First-principles data

Formula; Space group; Case; Functional; Remark; Result; experiment
Cd5S3SeTe; Imm2, No. 44; under 2 GPa pressure; Stillinger-Weber (force field); -; V/N 26.1 Å³ per atom; -
Co3NiSi4; R3, No. 146; +0.75% equibiaxial strain in (0001); GFN1-xTB (tight binding); -; V/N 11.8 Å³ per atom; -
NbV2WSi8; Pmmm, No. 47; -; GGA-PBEsol; doubtful: it includes the strain energy of another functional's geometry; formation energy -0.51 eV atom⁻¹; -
Ge3Sn3N8; R-3m; -; SevenNet-l3i5 (machine-learned potential); without LO-TO splitting; ω_max(Γ) 663 cm-1; -
Ru3Co; Imm2; +1.5% uniaxial strain along [010]; GGA-PBEsol; -; "DOS near EF (about ±0.2 eV) 1.058 states/eV per atom; mean Fermi speed 3.941 10⁵ m/s; spin polarization ratio near the Fermi energy 4.79 %; highest spin magnetic moment among all atomic sites 0.719 μ_B; strain energy 4.519 meV per atom; tension-positive uniaxial stress 7.771 GPa"; -
WV3O8; C2/m, No. 12; -; r²SCAN; -; V/N 10.3 Å³ per atom; -
CuTiO2; R-3m; -; WC; -; bulk modulus B 170 GPa; -
Pd3Bi2S2; R-3m, No. 166; shear strain of +3.6% between the [0001] and [1-100] directions; SevenNet-0 (machine-learned potential); -; "strain energy 1.220 meV per atom; τ 0.510 GPa"; -
Sn3PbS2Se2; -; 2D slab, strained +4.5% along both in-plane axes; r²SCAN; doubtful; EA 3.15 eV; -
Pb2SnHfO6; P4/mmm, No. 123; -; GGA-PBEsol; -; V/N 13.7 Å³ per atom; -
demicheleite-(Br) (bismuth sulfide bromide); Pnma, No. 62; -; r2SCAN+D4; -; V/N 27.7 Å³ per atom; volume = 26.00 Å³/atom (diffraction)
TiRuNbN3; P3m1, No. 156; -; PET-OMat-S (machine-learned potential); -; "G_Hill 84.83 GPa; Young's modulus (Voigt–Reuss–Hill average) 228.5 GPa; c11 455.3 GPa; c12 197.4 GPa; c13 178.7 GPa; c33 285.7 GPa"; -